C18H12P4 (P-1), at 2 GPa by DFT (r2SCAN) → theoretical smallest valence-to-conduction band gap at the same k-point 0.672 eV
ScAl$_{4}$N$_{5}$ (#71), under biaxial strain of -3.6% in the (001) plane by hybrid DFT (HSE06) → theoretical smallest valence-to-conduction band gap at the same k-point 2.750 eV, median optical transition energy E$_{med}$ 10.50 eV [expt.: Al0.8Sc0.2N (alloy, P63mc): band gap 5.0 eV (film, absorption edge from spectroscopic ellipsometry)]
MgZnO$_{2}$ (#166) by HSE06@PBE → theoretical smallest valence-to-conduction band gap at the same k-point 4.843 eV [expt.: MgZnO2 (alloy, P63mc): band gap 4.5 eV (film)]
KYSe$_{2}$ (#166) by GW (G0W0 from r2SCAN) → theoretical smallest valence-to-conduction band gap at the same k-point 4.277 eV
C$_{5}$H$_{5}$Br$_{2}$N (#29), P = 3 GPa by DD-RSH-CAM → theoretical smallest valence-to-conduction band gap at the same k-point 4.681 eV
ZrGeO$_{4}$ (#125), under biaxial strain of +1% in the (001) plane by evGW0@r2SCAN → theoretical smallest valence-to-conduction band gap at the same k-point 5.633 eV
BeMg$_{2}$Te$_{2}$Se (#8) by mBEEF → theoretical smallest valence-to-conduction band gap at the same k-point 2.319 eV
KNa2AsO4 (I-42m) by DFT (PBEsol) → theoretical smallest valence-to-conduction band gap at the same k-point 3.781 eV
CBr$_{2}$OS (#14), lattice parameters set to CCl$_{2}$OS values by DFT-LDA → theoretical smallest valence-to-conduction band gap at the same k-point 2.107 eV
Cd$_{2}$Zn$_{3}$S$_{2}$Te$_{3}$ (#160), under biaxial strain of -1% in the (0001) plane by hybrid DFT (HSE06) → theoretical smallest valence-to-conduction band gap at the same k-point 0.905 eV, elastic strain energy 1.732 meV per atom, mean in-plane stress σ$_{∥}$ (positive = tensile) -0.999 GPa
In2AlP2As (Cm) by TPSSh → theoretical smallest valence-to-conduction band gap at the same k-point 1.601 eV
SiSn (P4122), +5.4% shear strain between [100] and [001] by hybrid DFT (HSE06) → theoretical smallest valence-to-conduction band gap at the same k-point 0.215 eV, elastic strain energy 13.07 meV per atom, shearing stress (τ) 3.000 GPa
Ga$_{3}$AlP$_{2}$As$_{2}$ (#42), under biaxial strain of +1.5% in the (100) plane by DFT (PBEsol) → theoretical smallest valence-to-conduction band gap at the same k-point 1.072 eV
C$_{18}$H$_{12}$N$_{4}$ (#2), under biaxial strain of +3% in the (001) plane by HSE06+D3 → theoretical smallest valence-to-conduction band gap at the same k-point 2.453 eV
Bi3O4Cl (P4/mmm) by DFT (r2SCAN) → theoretical smallest valence-to-conduction band gap at the same k-point 1.894 eV
Sc2GeO4 (Fd-3m), at 16 GPa by DD-PBE0 → theoretical smallest valence-to-conduction band gap at the same k-point 3.327 eV